Computed values

- Nb<sub>2</sub>MgO<sub>6</sub> in No. 14, neutral O vacancy defect (site 3 of 3), calculated in a cell of 36 atoms: TM calculated max. energy gap near E<sub>F</sub> 2.774 eV, calculated HOMO-LUMO energy gap ΔE<sub>HL</sub> 0.000 eV; vs observed: undoped Nb2MgO6 (Pbcn): optical gap = 4.2 eV (single crystal, 15 K, optical absorption edge)
- MgSn2ZnO4 in Pm, N substituting for O (site 1 of 4), 1 in 16: DD-r2SCANH calculated max. energy gap near E<sub>F</sub> 1.699 eV, calculated HOMO-LUMO energy gap ΔE<sub>HL</sub> 0.844 eV, net magnetic moment of the simulation cell (spin only) 0.999 Bohr magnetons, maximum site-projected spin moment 0.287 Bohr magnetons
- Ge2Si9C in Cm, neutral Ge-on-Si antisite (site 1 of 5), 48-atom cell: r2SCAN meta-GGA calculated max. energy gap near E<sub>F</sub> 0.584 eV, calculated HOMO-LUMO energy gap ΔE<sub>HL</sub> 0.584 eV
- Cs2BaSn2S4 in C2/m: r2SCAN meta-GGA calculated max. energy gap near E<sub>F</sub> 1.120 eV, calculated HOMO-LUMO energy gap ΔE<sub>HL</sub> 1.120 eV
- Cd<sub>2</sub>BaCs<sub>2</sub>Se<sub>4</sub> in No. 12, S dopant on a Se site (3-fold site), sublattice concentration 1/12: evGW0@r2SCAN calculated max. energy gap near E<sub>F</sub> 2.868 eV, calculated HOMO-LUMO energy gap ΔE<sub>HL</sub> 2.868 eV
- wolframite WNiO<sub>4</sub>, Hf dopant on a W site, sublattice concentration 1/4: r2SCAN+rVV10 (remark: not the ground state) calculated max. energy gap near E<sub>F</sub> 0.637 eV, calculated HOMO-LUMO energy gap ΔE<sub>HL</sub> 0.000 eV; vs observed: undoped WNiO4 (monoclinic wolframite, P2/c): band gap = 3.0 eV (powder, 300 K, optical absorption)
- InGa2Al3Sb6 in Cm, Hg substituting for Ga (site 2 of 2), 1 in 6: PBEsol+D3(BJ) calculated max. energy gap near E<sub>F</sub> 0.243 eV, calculated HOMO-LUMO energy gap ΔE<sub>HL</sub> 0.000 eV
- ZnTiF6 in Fm-3m: DFT-LDA calculated max. energy gap near E<sub>F</sub> 4.304 eV, calculated HOMO-LUMO energy gap ΔE<sub>HL</sub> 4.304 eV
- BaPbHf2O6 in Amm2, neutral Pb vacancy, 40-atom cell: r2SCAN meta-GGA calculated max. energy gap near E<sub>F</sub> 4.567 eV, calculated HOMO-LUMO energy gap ΔE<sub>HL</sub> 0.000 eV
- VS<sub>2</sub>N<sub>3</sub>Br<sub>2</sub> in No. 2, neutral S-on-N antisite defect (site 2 of 3), calculated in a cell of 32 atoms: HSE06+D3(BJ) (remark: doubtful: the cells may be in different spin or electronic states, so their differences needn't come from the stated change) calculated max. energy gap near E<sub>F</sub> 1.449 eV, calculated HOMO-LUMO energy gap ΔE<sub>HL</sub> 1.449 eV
- ReLi<sub>5</sub>O<sub>6</sub> in No. 12, Pb dopant on a Li site (site 1 of 3), sublattice concentration 1/20: HSE12s calculated max. energy gap near E<sub>F</sub> 1.584 eV, calculated HOMO-LUMO energy gap ΔE<sub>HL</sub> 1.412 eV, net magnetic moment of the simulation cell (spin only) 1 Bohr magnetons, maximum site-projected spin moment 0.415 Bohr magnetons
- MgO in Ibam: HSE06 hybrid DFT calculated max. energy gap near E<sub>F</sub> 4.822 eV, calculated HOMO-LUMO energy gap ΔE<sub>HL</sub> 4.822 eV; vs observed: MgO (Fm-3m): band gap = 7.8 eV (direct)
- Ra<sub>2</sub>TeF<sub>2</sub> in No. 139, Sb dopant on a Te site, sublattice concentration 1/5: HSE06 hybrid DFT (remark: doubtful: the run may have ended in a false, metastable or unconverged electronic or spin state) calculated max. energy gap near E<sub>F</sub> 2.341 eV
- VNa<sub>3</sub>O<sub>3</sub>S in No. 161: revPBE0 calculated max. energy gap near E<sub>F</sub> 5.125 eV, calculated HOMO-LUMO energy gap ΔE<sub>HL</sub> 5.125 eV
- Cu<sub>3</sub>Fr<sub>3</sub>As<sub>2</sub> in No. 166, Sn dopant on an As site, sublattice concentration 1/8: HSE06 hybrid DFT (remark: doubtful) calculated max. energy gap near E<sub>F</sub> 0.528 eV
- GaRuSr<sub>4</sub>O<sub>8</sub> in No. 65, neutral O vacancy defect (next to 1 Ru), calculated in a cell of 28 atoms: HSE06 hybrid DFT (remark: not the ground state; doubtful) calculated max. energy gap near E<sub>F</sub> 1.088 eV
- Nb<sub>2</sub>Ca<sub>2</sub>O<sub>7</sub> in No. 227: HSE06 hybrid DFT calculated max. energy gap near E<sub>F</sub> 2.929 eV, calculated HOMO-LUMO energy gap ΔE<sub>HL</sub> 2.929 eV; vs observed: Nb2Ca2O7 (phase not stated): band gap = 4.3 eV (powder)
- MgHgS2 in P1, Cd substituting for Mg (site 1 of 2), 1 in 8: HSE06 hybrid DFT calculated max. energy gap near E<sub>F</sub> 1.946 eV, calculated HOMO-LUMO energy gap ΔE<sub>HL</sub> 1.946 eV
- wolframite-type WMgO<sub>4</sub> in No. 13: LDA+U calculated max. energy gap near E<sub>F</sub> 3.218 eV, calculated HOMO-LUMO energy gap ΔE<sub>HL</sub> 3.218 eV; vs observed: band gap = 4.95 eV (77 K, excitation threshold of thermally stimulated luminescence)
- double perovskite CoCa<sub>2</sub>TeO<sub>6</sub>, neutral O vacancy defect (site 1 of 3), calculated in a cell of 40 atoms: HSE06 hybrid DFT calculated max. energy gap near E<sub>F</sub> 3.159 eV, calculated HOMO-LUMO energy gap ΔE<sub>HL</sub> 3.159 eV, net magnetic moment of the simulation cell (spin only) 12 Bohr magnetons, maximum site-projected spin moment 2.681 Bohr magnetons
- InScO<sub>3</sub> in No. 146, neutral O vacancy defect (site 2 of 2), calculated in a cell of 40 atoms: r2SCAN meta-GGA calculated max. energy gap near E<sub>F</sub> 2.776 eV, calculated HOMO-LUMO energy gap ΔE<sub>HL</sub> 2.776 eV
- GaB<sub>2</sub>P<sub>2</sub>Sb in No. 156: BLYP calculated max. energy gap near E<sub>F</sub> 0.451 eV, calculated HOMO-LUMO energy gap ΔE<sub>HL</sub> 0.451 eV
- Mo<sub>3</sub>CsS<sub>3</sub> in No. 176: HSE06 hybrid DFT (remark: doubtful: the run may have ended in a false, metastable or unconverged electronic or spin state) calculated max. energy gap near E<sub>F</sub> 0.256 eV, calculated HOMO-LUMO energy gap ΔE<sub>HL</sub> 0.256 eV
- ScSb<sub>5</sub>Se<sub>3</sub>Te<sub>6</sub> in No. 1, neutral Te vacancy defect (site 1 of 6), calculated in a cell of 30 atoms: mBEEF calculated max. energy gap near E<sub>F</sub> 0.703 eV, calculated HOMO-LUMO energy gap ΔE<sub>HL</sub> 0.703 eV